Calculated properties

PBEsol gives Cl_S in Mg2CuInS4 (space group I-42m) (substituted fraction x = 1/16) a computed widest DOS gap near the Fermi level E_F of 0.691 eV and a computed gap between the highest occupied and lowest unoccupied levels of 0.000 eV.

r²SCAN predicts that Cl_O in LaLuCu2O2Se2 (space group P4mm) (substituted fraction x = 1/8) has a computed widest DOS gap near the Fermi level E_F of 1.250 eV and a computed gap between the highest occupied and lowest unoccupied levels of 0.000 eV.

BLYP predicts that Au_Ge in chalcopyrite cadmium germanium phosphide (substituted fraction x = 1/10) has a computed widest DOS gap near the Fermi level E_F of 0.417 eV and a computed gap between the highest occupied and lowest unoccupied levels of 0.000 eV. Experimentally, undoped CdGeP2 (I-42d) has a band gap of 1.72 eV.

HSE06 predicts that Zr substituting for Lu in KLuW2O8 (space group C2/c) (1 in 4) has a computed widest DOS gap near the Fermi level E_F of 4.349 eV and a computed gap between the highest occupied and lowest unoccupied levels of 0.000 eV.